{"formula": "Cd1 Pb3 S6 Sn2", "sg": "Pm, no. 6", "case": "at 6 GPa", "xc": "r2SCAN", "remark": "without LO-TO splitting", "ω_max(Γ) [cm⁻¹]": 272}
{"formula": "Ge2 Ni1 Ru1 Sr1", "sg": "I4̄m2, no. 119", "xc": "r²SCAN+rVV10", "formation enthalpy [eV per atom]": -0.55}
{"formula": "In4GaN5", "sg": "C2/m", "xc": "HSE06", "formation enthalpy [eV per atom]": 0.25}
{"formula": "ordered InAs₀.₈Sb₀.₂", "sg": "R3m, no. 160", "xc": "optB88-vdW", "atomic volume [Å³ per atom]": 30.8}
{"formula": "Ag5 Pt1", "sg": "P6̄2m, no. 189", "xc": "PET-OMat-S (machine-learned potential)", "Hill shear modulus [GPa]": 29.88, "Hill-averaged Young's modulus [GPa]": 82.00, "C11 [GPa]": 147.9, "C12 [GPa]": 93.31, "C13 [GPa]": 75.63, "C33 [GPa]": 175.3}
{"formula": "Bi1 Cd1 F6 Rb1", "sg": "P312, no. 149", "xc": "r2SCAN", "remark": "doubtful: two programs disagree under PBEsol", "c [angstrom]": 5.702}
{"formula": "Au1 Cu1 Ga2 Te4", "sg": "I4̄2m, no. 121", "xc": "r2SCAN", "remark": "without LO-TO splitting", "ω_max(Γ) [cm⁻¹]": 216}
{"formula": "As4 Be1 Ge1 Si1 Zn1", "sg": "I4̄, no. 82", "xc": "HSE06", "CBM effective mass [mₑ]": 0.31}
{"formula": "MgHgTe2", "sg": "Pmn21", "xc": "TASK", "CBM effective mass [mₑ]": 0.18}
{"formula": "Cs2 S1 Se3 Sr1 Zn2", "sg": "Cm, no. 8", "xc": "PET-OMat-S (machine-learned potential)", "formation enthalpy [eV per atom]": -1.21}
{"formula": "P4 Si3", "sg": "Fd3̄m, no. 227", "xc": "r²SCAN+rVV10", "formation enthalpy [eV per atom]": -0.02}
{"formula": "P1 Sc4 Se3", "sg": "Pm3̄m, no. 221", "case": "+2% isotropic strain within the (111) plane", "xc": "HSE06", "minimum optical phonon frequency ω_min at the Γ point (imaginary modes negative) [cm⁻¹]": 79.36}
{"formula": "O4 Sc1 Ta1", "sg": "P2₁/c, no. 14", "xc": "LDA", "atomic volume [Å³ per atom]": 11.5}
{"formula": "Na2Li2HfO4", "sg": "C2/m", "xc": "PBEsol", "static k value": 10.8}
{"formula": "In3GaSe2S2", "sg": "R3m", "case": "at 6 GPa", "xc": "LDA", "atomic volume [Å³ per atom]": 22.6}
{"formula": "ordered KBa₀.₅Sr₀.₅I₃", "sg": "R3, no. 146", "xc": "PBEsol", "atomic volume [Å³ per atom]": 48.5}
{"formula": "Ca2 Ga1 Li3", "sg": "Cm, no. 8", "xc": "PBEsol+D3(BJ)", "remark": "doubtful: it includes the strain energy of another functional's geometry", "formation enthalpy [eV per atom]": -0.15}
{"formula": "ordered Ba₀.₅Sr₀.₅Te", "sg": "R3̄m, no. 166", "case": "-1.5% uniaxial deformation along [112̄0]", "xc": "HSE06", "remark": "without LO-TO splitting", "ω_max(Γ) [cm⁻¹]": 134}
{"formula": "IrRh", "sg": "R-3m", "xc": "r2SCAN", "elastic-constant Debye temperature T_D [K]": 465.3}
{"formula": "BaAl2GaSi", "sg": "I4mm", "xc": "r2SCAN", "atomic volume [Å³ per atom]": 22.0}
{"formula": "NiCu6Zn", "sg": "P4/mmm", "xc": "r2SCAN", "formation enthalpy [eV per atom]": -0.03}
{"formula": "PdAu3", "sg": "I4/mmm", "xc": "PET-OMat-S (machine-learned potential)", "formation enthalpy [eV per atom]": -0.10, "measured": "PdAu3 (alloy, Fm-3m): formation enthalpy = -32 kJ/mol (298 K, direct reaction calorimetry)"}
{"formula": "Lu1 O4 Y1", "sg": "C2/m, no. 12", "xc": "PBEsol0+SOC", "remark": "doubtful: it includes the strain energy of another functional's geometry", "alloy formation enthalpy from the C2/m parent compounds YO₂ and LuO₂ [meV atom⁻¹]": 1.847}
{"formula": "TiZr", "sg": "I4/mmm", "xc": "r²SCAN+SOC", "DOS near E_F (about ±0.2 eV) [states/eV per atom]": 1.444}